First-principles data

Measurements on Ti2O3 (R-3c) find a volume of 10.53 Å³/atom (diffraction). At the HSE06 level, corundum-type titanium sesquioxide shows a cell volume per atom of 10.3 Å³/atom.
According to PBE, MgCu2-type SrAl₂ has a cell volume per atom of 23.7 Å³/atom.
At the r²SCAN+rVV10 level, Cs₃Li₂Pb₂Cl₁₃ (space group C2, No. 5) shows a cell volume per atom of 28.4 Å³/atom.
According to r2SCAN, Pt₂AuGa (space group P2/m, No. 10) has a cell volume per atom of 15.6 Å³/atom.
According to r2SCAN, NdCdPO (space group R-3m, No. 166) has a cell volume per atom of 19.7 Å³/atom.
According to PBE, CsBa₄Au₅ (space group Cmcm, No. 63) has a cell volume per atom of 35.7 Å³/atom.
Experimentally, InN (P63mc) has a volume of 15.39 Å³/atom (diffraction). According to r²SCAN+rVV10, rocksalt indium(III) nitride has a cell volume per atom of 12.5 Å³/atom.
At the r2SCAN level, VNi₂Pd₄Pt₃ (space group Pm, No. 6) shows a cell volume per atom of 14.1 Å³/atom.
According to r²SCAN+rVV10, BaMnCuP₂ (space group I-4m2, No. 119) has a cell volume per atom of 20.0 Å³/atom.
At the r2SCAN level, AcAlO₃ (space group P6₃/mmc, No. 194) shows a cell volume per atom of 11.8 Å³/atom.
When BaAgAs (P63/mmc) is measured, the volume is 27.32 Å³/atom (diffraction). According to r²SCAN+rVV10, BaAgAs (space group P4/nmm, No. 129) has a cell volume per atom of 26.9 Å³/atom.
At the PBE level, BaSc₆Sb₄ (space group I4/mmm, No. 139) shows a cell volume per atom of 26.8 Å³/atom.
At the r2SCAN level, UNi₅ (space group P6/mmm, No. 191) (treated as non-magnetic) shows a cell volume per atom of 12.8 Å³/atom.
According to r²SCAN+rVV10, Ca₂AsCl (space group I4₁/amd, No. 141) has a cell volume per atom of 25.7 Å³/atom.
At the r²SCAN+rVV10 level, B₂SeS₂ (space group I4₁md, No. 109) shows a cell volume per atom of 15.7 Å³/atom.
At the r2SCAN level, Pd₂Sb (space group P-62m, No. 189) shows a cell volume per atom of 17.4 Å³/atom.
At the r²SCAN+rVV10 level, BaSiH₂ (space group Pnma, No. 62) shows a cell volume per atom of 17.9 Å³/atom.
Experimentally, Ba2SmInTe5 (Cmc21) has a volume of 35.76 Å³/atom (153 K, diffraction). According to r²SCAN+rVV10, Ba₂SmInTe₅ (space group Cmc2₁, No. 36) has a cell volume per atom of 36.8 Å³/atom.
According to r²SCAN+rVV10, Sr₃Sn₄Se₇ (space group C2, No. 5) has a cell volume per atom of 28.8 Å³/atom.
According to r2SCAN, potassium fluorohafnate (K₂HfF₆) (space group C2/c, No. 15) has a cell volume per atom of 14.2 Å³/atom.
When Cs3ScCl6 (Fm-3m) is measured, the volume is 34.44 Å³/atom (293 K, diffraction). At the r²SCAN+rVV10 level, Cs3ScCl6 (space group P21/c) (no spin) shows a cell volume per atom of 35.2 Å³/atom.
According to HSE06, CdGa₂HfN₄ (space group P3m1, No. 156) has a cell volume per atom of 12.5 Å³/atom.
According to r2SCAN, CoNiAl₂ (space group Fm-3m, No. 225) has a cell volume per atom of 11.7 Å³/atom.
According to r2SCAN, Ta8Nb2Hg4C5 (space group R-3m) has a cell volume per atom of 15.9 Å³/atom.
According to r2SCAN, Li₃MgH₅ (space group P4/mbm, No. 127) has a cell volume per atom of 9.9 Å³/atom.
According to r2SCAN, SrNiN (space group P4₂/mmc, No. 131) has a cell volume per atom of 16.5 Å³/atom.
At the r2SCAN level, LaAl₁₁SiO₁₇N₂ (space group Cmc2₁, No. 36) shows a cell volume per atom of 9.2 Å³/atom.
At the PBE level, L12 Hf₃Al shows a cell volume per atom of 20.4 Å³/atom.
According to r2SCAN, Rb₂KYF₆ (space group P2₁/c, No. 14) has a cell volume per atom of 19.8 Å³/atom.
In the lab, CuSCN (Pbca) shows a volume of 16.53 Å³/atom (diffraction). At the r²SCAN+rVV10 level, CuSCN (space group P63mc) shows a cell volume per atom of 16.6 Å³/atom.
According to r²SCAN+rVV10, magnesium indium selenide (MgIn₂Se₄) (space group I-4, No. 82) has a cell volume per atom of 28.1 Å³/atom.
According to r2SCAN, Ti3SnN2 (space group P63/mmc) has a cell volume per atom of 12.6 Å³/atom.